Computed values

Formula  Space group  System  Method  Remark  Result  measured
LaSO  Cmce  (110) slab, 8.0 Å film  PBEsol  -  conduction band minimum below the vacuum level 1.72 eV  -
manganese monophosphide  Pnma  (100) slab, 10.3 Å film  SevenNet-l3i5 (machine-learned potential)  -  surface energy per unit area 2.27 J/m²  -
InAlN2  P3m1  neutral N vacancy (site 5 of 6), 36-atom cell  PBEsol  -  avg. 1NN radial relaxation around the defect (+ outward, − inward) 0.026 Å; largest atomic shift in the host crystal 0.351 Å  -
Mg3SSeTe  P3m1  neutral point defect V_Mg (next to 1 Se and 3 Te), 54-atom cell, from the pure elements  PBE  -  formation energy 3.18 eV  -
BeCdHgSe3  P3m1  (11-20) surface, 8.1 Å film  LDA  -  conduction band minimum below the vacuum level 4.64 eV  -
cubic barium titanium oxide  Pm-3m  -  PBE  -  mean atomic volume 13.0 Å^3/atom  volume 13.14 Å³/atom (298 K, diffraction)
zinc(II) selenide  -  (110) slab, 16.2 Å film  PBE  -  surface energy per unit area 0.32 J/m²  surface energy 0.6 J/m² ((110) face, fracture energy, fracture experiments)
Hg3Sr2Ba  P-3m1  -  PBEsol  -  crystal density 8.020 g/cm3; mean nearest-neighbor separation 3.401 Å; lattice parameter a 5.630 Å; c-axis lattice parameter 6.898 Å; average distance from Sr to its 8 nearest neighbors 3.441 Å; average distance from Ba to its 8 nearest neighbors 3.462 Å  -
Mo2WZrSi4  Pmm2  point defect Ta_W, 1 in 4  optB88-vdW  doubtful: it includes the strain energy of another functional's geometry  energy of substitution -0.43 eV  -
Sn2HfTe5Se  -  isolated sheet  LDA  -  theoretical band gap Eg 0.00 eV  -
cubic CsO4Cl  -  (001) slab, 8.1 Å film  revTPSS  -  conduction band minimum below the vacuum level 1.10 eV  -
β-AlGaO3  C2/m  point defect Mg_Ga, 25% Mg  PW91  doubtful  total spin moment ms of the cell 0.000 μB; maximum site-projected spin moment 0.000 μB  -
MoWS3Se  P3m1  vanadium replacing tungsten, 1 in 4  MACE-MPA-0+D3(BJ) (machine-learned potential)  -  energy of substitution 0.07 eV  -
C54 TiSi2  Fddd  (001) surface, 6.4 Å film  PBEsol  -  electron work function 3.85 eV  TiSi2 (Fddd): work function 3.95 eV
α-caesium chloride  -  point defect Br_Cl, 1 in 16  PBE  -  energy of substitution 0.27 eV  -
CdPbTe2  R3m  isolated sheet, 3 layers  PBE+D3(BJ)  -  theoretical band gap Eg 0.67 eV  -